Simulation summary

According to r²SCAN+rVV10, SrPbBi2TiNb2O12 (space group I4mm) has a volume of 13.0 Å³/atom. According to DFT (r2SCAN), Zr2Ge (space group I4/mcm) has a volume of 20.0 Å³/atom. According to r²SCAN+rVV10, GaSn2Bi (space group R3m) has a surface energy of the lowest termination of the easiest face of 0.49 J/m². According to DFT (r2SCAN), Rb2InGe4As7 (space group Cm) has a volume of 28.6 Å³/atom. At the DFT (r2SCAN) level, Sr2PdO3 (space group Immm) shows a volume of 15.1 Å³/atom. In experiments on Sr2PdO3 (Immm), the volume is 15.05 Å³/atom (diffraction). According to r²SCAN+rVV10, Mg2BN2Br (space group C2/c) has a shear modulus of 31 GPa and a Young's modulus of 82 GPa. According to r²SCAN+rVV10, BaPd2Al3 (space group P6/mmm) has a formation energy of -0.61 eV/atom. At the r²SCAN+rVV10 level, SmNiSb2 (space group P4/nmm) (remark: 4f levels left out) shows a computed band gap of 0.00 eV. According to DD-RSH-CAM, as a correction to r²SCAN+rVV10, the (111) surface of Tl2SnCl6 (space group Fm-3m) has an ionisation energy by DD-RSH-CAM of 8.97 eV and an electron affinity by DD-RSH-CAM of 3.76 eV. At the DFT (r2SCAN) level, Rb3AuSn4 (space group Pmmn) shows a volume of 39.8 Å³/atom. According to hybrid DFT (HSE06), SnNbO4 (space group Cm) has a net magnetic moment of 0.00 μB/atom. At the DFT (r2SCAN) level, a (110) slab of Nb2W3 (space group I4/mmm) shows a work function of 4.64 eV. At the r²SCAN+rVV10 level, Cd8Zn3PtTe12 (space group P1) shows a shear modulus of 15 GPa and a Young's modulus of 40 GPa. At the hybrid DFT (HSE06) level, Cu4Te5Se (space group Pmmn) shows a computed band gap of 0.00 eV. According to DFT (r2SCAN), a (10-10) slab of Sc3Bi2Se (space group P63/mmc) (remark: on (10−10), with the saddle 0.71 eV below the gas) has a barrier to splitting gaseous NH3 in r2SCAN of 0.00 eV. At the DFT (r2SCAN) level, Pd5TlP (space group P4/mmm) shows a computed band gap of 0.00 eV.